Sn15CrBi16O56 [P-1, No. 2] / DFT-HSE06 / calculated band gap 2.05 eV
Ga2Ca2O5 [Ima2, No. 46] / G0W0 with spin-orbit coupling / calculated band gap 4.84 eV
spinel zinc cobaltite / DFT-r2SCAN / calculated band gap 1.65 eV; vs measured: ZnCo2O4 (Fd-3m): band gap = 1.3 eV (film, x-ray photoemission and absorption with optical spectroscopy)
Al2Ba3P4 [C2/c, No. 15] / r2SCAN+rVV10 / calculated band gap 1.38 eV
Cu2CdSnSe2S2 [Fmm2] / DFT-HSE06 / calculated band gap 0.86 eV
Ga2Ca3O6 [Pmc2_1, No. 26] / DFT-HSE06 / calculated band gap 4.23 eV
Au2Sr4BaO8 [I4/mmm, No. 139] / DFT-HSE06 / calculated band gap 3.02 eV
BaMg28Cd2ZnO32 [I4/mmm] / DFT-HSE06 / calculated band gap 4.51 eV
InZn2NaTe4 [I-42m, No. 121] / DFT-HSE06 / calculated band gap 1.92 eV
larnite (C2S) / DFT-HSE06 / calculated band gap 6.74 eV
MnSr7Ba24O32 [R3m, No. 160] / DFT-r2SCAN / calculated band gap 2.05 eV
ilmenite-type manganese metastannate / DFT-r2SCAN / calculated band gap 0.98 eV